Computed values

* monoclinic BiSc₃Te₅Se (space group P2₁/m, monoclinic): MACE-MPA-0 (machine-learned potential) bulk elastic modulus 30 GPa
* tetragonal ordered HgS₀.₂₅Se₀.₅Te₀.₂₅ (space group I4̄2m, tetragonal): PET-MAD-S 1.6 (machine-learned potential) (remark: without LO-TO splitting) ω_max(Γ) 232 cm-1
* monoclinic V₂TaHfC₄ (space group C2/m, monoclinic): PET-OMat-S (machine-learned potential) mean atomic volume 10.4 Å³/atom
* monoclinic Ag₂MgSiOSe₃ (space group Cm, monoclinic): r2SCAN meta-GGA formation enthalpy -0.89 eV per atom
* rock-salt CoO (space group Fm3̄m, cubic): LAK (remark: not the ground state) magnetic moment 1.50 μ_B/atom
* orthorhombic ordered Cd₀.₂₅Hg₀.₇₅S (space group Amm2, orthorhombic): r2SCAN meta-GGA E − E(I4̄2m ordering) -0.406 meV/atom
* LaInS2 (space group R-3m), at 1.5 GPa: r2SCAN meta-GGA computed minimum direct energy gap 2.110 eV
* palmierite-type V₂Sr₃O₈, -1.5% biaxial strain in the (0001) plane: r2SCAN meta-GGA mean atomic volume 13.8 Å³/atom; vs experiment: unstrained V2Sr3O8 (R-3m): volume 14.10 Å³/atom (diffraction)
* hexagonal Cu₃Mo (space group P6₃/mmc, hexagonal): r2SCAN meta-GGA mean atomic volume 12.7 Å³/atom
* tetragonal Ti₂Pb₂O₅ (space group P4/mmm, tetragonal): r2SCAN meta-GGA mean atomic volume 13.9 Å³/atom
* monoclinic SnCdAg₂STe₃ (space group Cc, monoclinic): DFT (PBEsol) bulk elastic modulus 45 GPa
* cubic InPd₃ (space group Pm3̄m, cubic), +2.4% biaxial strain in the (110) plane: rSCAN electronic density of states near the Fermi level (within about 0.2 eV) 0.750 states/eV per atom, mean carrier speed at the Fermi energy 3.738 10⁵ m/s, energy relative to the unstrained structure 12.62 meV/atom, average in-plane stress (σxx + σyy)/2 (tensile > 0) 5.204 GPa
* hexagonal BeRbAs (space group P6₃/mmc, hexagonal): DFT-LDA conduction-band effective mass 0.21 m0
* trigonal Ba₃As₂S₈ (space group P3̄m1, trigonal), +1.5% biaxial strain in the (0001) plane: DD-r2SCANH computed minimum direct energy gap 2.854 eV, median energy of optical excitations 7.847 eV
* PdAg3Au3In5 (space group P3m1): DFT-LDA electronic density of states near the Fermi level (within about 0.4 eV) 0.388 states/eV per atom
* Ga2SnI6 (space group R3): HSE06+D3 computed band gap 2.67 eV
* AgZn5 (space group P4/mmm): r2SCAN meta-GGA formation enthalpy 0.02 eV per atom
* CdSc2HfO6 (space group P-6m2): SevenNet-l3i5 (machine-learned potential) formation enthalpy -2.72 eV per atom
* orthorhombic inverse perovskite Ca₃SiO (space group Pnma, orthorhombic), -2.25% uniaxial strain along [100], other dimensions held: vdW-DF2 energy relative to the unstrained structure 4.033 meV/atom, longitudinal stress in uniaxial tension (+) or compression (−) -2.638 GPa
* Fe3Co3Pt2 (space group Fmmm): HSE06 hybrid DFT (remark: doubtful: the cells may be in different spin or electronic states, so their differences needn't come from the stated change) magnetic moment 2.01 μ_B/atom
* orthorhombic CuBa₂O₃ (space group Immm, orthorhombic), +3.6% biaxial strain in the (001) plane: DFT-LDA electronic density of states near the Fermi level (within about 0.2 eV) 0.112 states/eV per atom, energy relative to the unstrained structure 19.66 meV/atom, average in-plane stress (σxx + σyy)/2 (tensile > 0) 5.285 GPa
* cubic NiCdRbCsF₆ (space group F4̄3m, cubic), spins alternating (001) planes: HSE06 hybrid DFT (remark: doubtful: it includes the strain energy of another functional's geometry) energy with respect to the ferromagnetically initialized state -1.99 meV per Ni atom
* In5N2PAs2 (space group Imm2): r2SCAN meta-GGA mean atomic volume 22.0 Å³/atom
* cubic PbAgNi₂ (space group Fm3̄m, cubic): r2SCAN meta-GGA bulk elastic modulus 134 GPa